Simulation summary

At the r2SCAN meta-GGA level, CuBiF4 in R-3m, rhombohedral shows a cell parameter a of 4.052 Å, a c lattice constant of 17.78 Å, a density of 6.868 g/cm3, a mean NN distance of 2.295 Å, a minimum first-shell coordination distance d_min of Cu of 2.353 Å and a longest Cu–neighbour distance in the first coordination sphere of 2.450 Å.
As measured, TiAl3 (D0_22, I4/mmm) has a Young's modulus of 215.7 GPa. As measured, TiAl3 (tI8, I4/mmm) has a shear modulus of 93 GPa (polycrystal, average of single-crystal constants). As measured, TiAl3 (I4/mmm) has a Poisson's ratio of 0.196 (ultrasonic pulse echo). According to MACE-MPA-0 (machine-learned potential), cubic titanium trialuminide has a Hill shear modulus of 66.43 GPa, a Young's modulus (Voigt–Reuss–Hill average) of 167.0 GPa, an elastic constant C11 of 178.0 GPa, an elastic constant C12 of 82.81 GPa, an elastic constant C44 of 83.07 GPa and a Poisson's ratio (Hill) of 0.257.
At the DFT (PBE) level, Ta2WMoS8 in Pmm2, orthorhombic shows a DOS near EF (about ±0.4 eV) of 0.330 states/eV per atom.
According to r2SCAN meta-GGA, NbSiO4 in P2 has a DOS near EF (about ±0.4 eV) of 0.304 states/eV per atom.
In the lab, Te (hexagonal (trigonal symmetry), P3121) at ambient pressure shows a density of 6.24 g/cm³ (298 K). In the lab, Te (trigonal, P3121) at ambient pressure shows a = 4.46 Å. At the PBE+D3(BJ) level, trigonal tellurium (external pressure of 1.5 GPa) shows a cell parameter a of 4.216 Å, a c lattice constant of 5.954 Å, a density of 6.936 g/cm3 and a mean NN distance of 2.912 Å.
According to DFT (PBE), CaMg3 in Fm-3m has a theoretical band gap Eg of 0.00 eV.
According to PET-MAD-S 1.6 (machine-learned potential), In4AlGa3N7P in Pm, monoclinic ((001) biaxial strain, ε = +4.5%) has an average volume per atom of 14.9 Å3/atom.
According to PBE+D3(BJ), HfVSe4 in P-3m1, trigonal ((0001) biaxial strain, ε = -1%) has a relative change in the (0001) interplanar spacing of 0.563 %.
According to PET-OMat-S (machine-learned potential), LiDyPd4 in F-43m (-0.75% biaxial strain in the (001) plane) has an average volume per atom of 17.8 Å3/atom.
According to GFN1-xTB (tight binding), AlB5N6 in R3, rhombohedral (external pressure of 6 GPa) has a harmonic mean of the directional hole effective masses of 1.044 m_e.
According to Stillinger-Weber (force field), Zn8S7Se in P3m1, trigonal has an average volume per atom of 20.2 Å3/atom.
In the lab, PbSe (Fm-3m) shows a volume of 28.67 Å³/atom (298 K, diffraction). At the rVV10 level, lead selenide in Cmcm, orthorhombic shows an average volume per atom of 29.9 Å3/atom.
At the r2SCAN meta-GGA level, Ga2PAs in F-43m, cubic (remark: doubtful: it includes the strain energy of another functional's geometry) shows a formation energy from the elements of -0.47 eV per atom.
According to r2SCAN meta-GGA, Zr6FeTeS in P-6, hexagonal has a formation energy from the elements of -0.65 eV per atom.
According to DFT (PBEsol), a 2D slab of Al2TeSe (+2% equibiaxial in-plane strain) has an E_strain of 6.245 meV per atom and a mean in-plane stress (σxx + σyy)/2 (negative in compression) of 1.516 N/m.
At the BLYP level, TiNiAl2 in I4/mmm (+3% uniaxial strain along [001]) shows a DOS near EF (about ±0.2 eV) of 0.954 states/eV per atom, a Fermi-surface average of vF of 2.327 10⁵ m/s, a spin polarization around the Fermi energy of 15.14 % and a largest local spin magnetic moment μ_spin of 0.923 μ_B.
According to DFT (PBEsol), Pb2RuHfO6 in I4/m, tetragonal has a formation energy from the elements of -1.86 eV per atom.
Experiment gives BN (P63/mmc) a volume of 9.04 Å³/atom (diffraction). According to r2SCAN+rVV10, h-boron nitride in P6_3/mmc, hexagonal has an average volume per atom of 8.8 Å3/atom.
In the lab, AlN (P63mc) at ambient pressure shows a volume of 10.43 Å³/atom (diffraction). According to CHGNet 0.3.0 (machine-learned potential), aluminum nitride (external pressure of 6 GPa) has an average volume per atom of 10.3 Å3/atom.
At the r2SCAN meta-GGA level, AuCu3-type YIn3 in Pm-3m, cubic shows a DOS near EF (about ±0.2 eV) of 0.421 states/eV per atom, a Hill shear modulus of 28.79 GPa, a Young's modulus (Voigt–Reuss–Hill average) of 74.54 GPa, an elastic constant C11 of 98.13 GPa, an elastic constant C12 of 41.55 GPa and an elastic constant C44 of 29.13 GPa.
At the DFT (PBEsol) level, GeSi2O6 in C2, monoclinic ((001) biaxial strain, ε = +1%) (remark: doubtful) shows a harmonic mean of the directional hole effective masses of 3.245 m_e.
At the SevenNet-0 (machine-learned potential) level, ZnN2O6 in Pa-3, cubic ((110) biaxial strain, ε = -4.5%) shows an E_strain of 9.704 meV per atom and an average in-plane stress (tensile positive) of -2.758 GPa.
According to r2SCAN meta-GGA, YInAlN3 in P3m1 (-3% biaxial strain in the (0001) plane) has an electron band mass of 0.46 m_e.
According to PBE0, GeZr3O8 in Pmmm (on the lattice of HfZr3O8) has a theoretical direct band gap of 3.111 eV.
According to DFT (PBEsol), Pb2HfNbO6 in P4/mmm, tetragonal has a density of 9.599 g/cm3, a mean NN distance of 2.193 Å, a cell parameter a of 4.075 Å, a c lattice constant of 8.146 Å and a ⟨dNN⟩ (Nb site, 6-fold coordination) of 2.025 Å.
According to DFT (PBEsol), cubic SnTiO3 in Pm-3m, cubic has a Poisson's ratio (Hill) of 0.292, a longitudinal acoustic velocity (polycrystalline average) of 7.265 km/s, an isotropic aggregate VS of 3.939 km/s and a ΘD (elastic) of 573.8 K.
At the DFT (PBEsol) level, SnSi3Ge4 in Pmm2, orthorhombic ((001) biaxial strain, ε = -4.5%) shows an average volume per atom of 21.6 Å3/atom.
Experiment gives CuScO2 (P63/mmc) a volume of 12.79 Å³/atom (300 K, diffraction). At the DFT (PBEsol) level, copper scandium oxide in P-6m2, hexagonal shows an average volume per atom of 12.0 Å3/atom.
According to GFN1-xTB (tight binding), Co4NiSi10 in I4/m, tetragonal ((001) biaxial strain, ε = -0.75%) has an E_strain of 0.664 meV per atom and an average in-plane stress (tensile positive) of -1.092 GPa.
According to PBE+D3(BJ), GaAl5P6 in Cm, monoclinic has a theoretical direct band gap of 2.031 eV.
At the SevenNet-0 (machine-learned potential) level, TaW3 in P2/m, monoclinic (remark: without LO-TO splitting) shows a highest Γ-point phonon frequency of 156 cm⁻¹.
At the DFT (PBEsol) level, W3MoCrN5 in P3m1, trigonal (-1% axial strain in the [0001] direction) shows a cell parameter a of 2.831 Å, a c lattice constant of 13.88 Å, a density of 13.26 g/cm3, a mean NN distance of 2.129 Å, a minimum first-shell coordination distance d_min of W of 2.127 Å and a longest W–neighbour distance in the first coordination sphere of 2.191 Å.